PBE+D3(BJ) gives a two-dimensional (2D) nanosheet of yttrium oxide iodide [P4/nmm] (1 layer) an IP of 6.24 eV.
PBEsol predicts that a neutral Ba interstitial in BaCu3Ga4 [P4/mmm] (32-atom cell) has an electronic density of states near the Fermi level (within about 0.4 eV) of 0.354 states/eV per atom.
LDA gives zincblende Sn₀.₅Ge₀.₅ a volume per atom of 27.2 Å3/atom.
PBEsol predicts that PtAgCu₂ [Pmm2] has a bulk modulus B_0 of 175 GPa.
PBE gives vanadium mononitride [P6₃/mmc] an electronic density of states near the Fermi level (within about 0.4 eV) of 0.406 states/eV per atom.
PBE predicts that GaAl₂SbAs₂ [P3m1] has a heat of formation of -0.30 eV/atom.
MACE-MPA-0 (machine-learned potential) gives the (001) surface of rock-salt PbTe [Fm-3m] (9.6 Å film) a surface energy σ of 0.19 J/m^2.
PBE0@PBE predicts that monoclinic KO3Cl [P21/m] has a theoretical band gap of 8.01 eV. In the lab, it shows a band gap of 8.0 eV (reflection and photoemission yield spectra).
PBEsol predicts that the (10-10) surface of RbZnBr3 [P63/mmc] (19.1 Å film) has an IP of 5.64 eV.
HSE06@PBE gives a thin (112̄0)-oriented layer of ordered Cd₀.₅Hg₀.₅Te (about 7 Å thick ({110} on the underlying cubic axes), with S for the outermost Te) an IP of 6.03 eV.
AM05 predicts that dibarium nitride [R3̄m] has an electronic density of states near the Fermi level (within about 0.2 eV) of 0.617 states/eV per atom and a mean magnitude of the group velocity on the Fermi surface of 2.936 10⁵ m/s.
PBE predicts that In₂CS [P3m1] has a minimum optical phonon frequency ω_min at the Γ point (imaginary modes negative) of 64.10 cm^-1.
r2SCAN gives a neutral Ir vacancy in IrAgSi2 [Pmn21] (32-atom cell, from the pure elements) (remark: doubtful: it includes the strain energy of another functional's geometry) an energy of formation of 1.78 eV.
PBE+D3(BJ) gives an iodine atom occupying a selenium lattice site (I(Se)) in TaPt₂S₄Se₂ [P3̄m1] (1 in 8) an electronic density of states near the Fermi level (within about 0.4 eV) of 0.342 states/eV per atom.
PBE gives the (110) surface plane of TaNbW₃ [I4mm] (6.8 Å film) a nearest-neighbor distance averaged over all atoms of 2.721 Å, an extent of the slab's atomic coordinates along the surface normal of 4.589 Å and a minimum nearest-neighbour distance of 2.648 Å.
PBEsol predicts that GaB₃P₄ [P4̄3m] has a volume per atom of 13.5 Å3/atom.